Computed values

formula, space group, case, theory, remark, result, observed
Co5Ni, Cmmm, -0.8% uniaxial strain along [100], SevenNet-0 (machine-learned potential), -, "energy relative to the unstrained cell 0.230 meV/atom; uniaxial stress, positive in tension -0.827 GPa", -
2H-TaS2, P63/mmc, +1% biaxial strain in the (0001) plane, r2SCAN+D3(BJ)-ATM, -, volume 19.8 Å³ per atom, unstrained TaS2 (P63/mmc): volume = 19.18 Å³/atom (diffraction)
Au3Cu2, "P-3m1, trigonal", -, HSEsol, -, density of states within about 0.2 eV of the Fermi level 0.235 states/eV per atom, -
Cr3W6Ta2, C2/m, -, GGA-PBEsol, -, bulk modulus 280 GPa, -
NbO3, "P2_1/m, monoclinic", -, rev-vdW-DF2, -, formation energy -2.23 eV per atom, -
scheelite GdNbO4, -, "+2.4% (001) biaxial strain, out-of-plane dimension fixed", GGA-PBEsol, -, "largest spin moment on one atom 6.788 μB; energy relative to the unstrained cell 14.37 meV/atom; mean in-plane stress, positive in tension 7.644 GPa", -
ScNiO3, Pnma, -, GGA-PBEsol, -, formation energy -2.24 eV per atom, -
KRuO3, "P2_1/c, monoclinic", -0.5% equibiaxial strain in (001), optPBE-vdW, -, net magnetic moment 0.20 μB per atom, -
Sc3CoRh2Pt6, C2/m, -1.2% biaxial strain in the (001) plane, HSE06, -, net magnetic moment 0.27 μB per atom, -
TlHF2, P63/mmc, -, GGA-PBEsol, doubtful: two programs disagree under PBEsol, transverse speed of sound in a polycrystal 0.797 km/s; elastic Debye temperature 100.7 K, -
Cr3Al2B2, "Cmmm, orthorhombic", +2% equibiaxial strain in (001), r²SCAN, not the ground state, lattice constant a 2.992 Å; lattice constant b 17.46 Å; lattice constant c 2.921 Å; density 5.040 g/cm³; mean distance to the nearest neighbour 2.163 Å; shortest distance from Al to its first shell of neighbours 2.290 Å, -
TiGaBr6, "R-3, rhombohedral", -, LDA, doubtful: it includes the strain energy of another functional's geometry, formation energy -1.27 eV per atom, -
ZrNi2Hg3, "P6/mmm, hexagonal", -, GGA-PBEsol, -, volume 18.1 Å³ per atom, -
ZnHg6Te7, "R3m, rhombohedral", -, GGA-PBEsol, -, volume 33.7 Å³ per atom, -
Rb2CuCrCl6, "P-3m1, trigonal", 120° spin-spiral state, LDA, -, net magnetic moment 0.00 μB per atom, -
TaSn4S8Se2, "P3m1, trigonal", -, rev-vdW-DF2, -, volume 22.8 Å³ per atom, -
ScPtCuSn, "F-43m, cubic", with the lattice vectors of ScPtCuGa, GGA-PBEsol, -, density of states within about 0.2 eV of the Fermi level 0.316 states/eV per atom; mean Fermi velocity 4.982 10⁵ m/s, -
Ba2MgAg3Sn4, P-4m2, -, BEEF-vdW, -, formation energy -0.40 eV per atom, -
Hf2ReS5Te, "Cm, monoclinic", -, LDA, "doubtful: the average over energy may be far from the value at the Fermi level itself, and can even change the other way", density of states within about 0.2 eV of the Fermi level 0.498 states/eV per atom, -
BeAg2GeO4, I-4, -, GGA-PBEsol, -, mean electron effective mass 0.28 electron masses, -
Hf3Co4Ge4, "Immm, orthorhombic", -, GGA-PBEsol, without LO-TO splitting, highest zone-center phonon frequency 312 cm⁻¹, -
TiNb2MoO6, "R3, rhombohedral", -, GGA-PBEsol, -, density 6.473 g/cm³; mean distance to the nearest neighbour 2.033 Å; lattice constant a 4.913 Å; lattice constant c 15.67 Å; mean distance from the Nb site to its 6 nearest neighbours 2.095 Å, -
La2CoLiC, "P4/mmm, tetragonal", -, HSE06, -, calculated band gap 0.00 eV, -
Cr2InTaO6, "R3, rhombohedral", -, PBEsol+SOC, -, net magnetic moment 0.20 μB per atom, -
PdCo2AsTe, P21/m, -, SevenNet-0 (machine-learned potential), without LO-TO splitting, highest zone-center phonon frequency 277 cm⁻¹, -
CaNiSn, "P4/nmm, tetragonal", -2% [001] uniaxial strain, PET-OMat-S (machine-learned potential), -, volume 22.6 Å³ per atom, -
hexagonal Cr2N, -, -, TASK, -, density of states within about 0.2 eV of the Fermi level 0.971 states/eV per atom, -
antiperovskite Ba3SnO, -, -, PET-MAD-S 1.6 (machine-learned potential), -, volume 32.5 Å³ per atom, volume = 32.34 Å³/atom (diffraction)
D03-ordered Fe3Al, -, -, TM, -, net magnetic moment 1.50 μB per atom, saturation moment per atom = 1.3 μB
Mn2CuGa, "P4/mmm, tetragonal", -, SevenNet-l3i5 (machine-learned potential), -, formation energy -0.05 eV per atom, -
Zr8OsRu, "P-1, triclinic", +0.8% [001] uniaxial strain, r²SCAN, -, lattice constant a 5.831 Å; lattice constant b 5.831 Å; lattice constant c 6.675 Å; density 8.138 g/cm³; mean distance to the nearest neighbour 2.828 Å; shortest distance from Os to its first shell of neighbours 2.825 Å, -
Mn3ZnGe2, "P6/mmm, hexagonal", -, SevenNet-0 (machine-learned potential), -, elastic constant C44 51.93 GPa; Poisson's ratio (Hill average) 0.298; longitudinal speed of sound in a polycrystal 4.075 km/s; transverse speed of sound in a polycrystal 2.185 km/s; elastic Debye temperature 295.1 K, -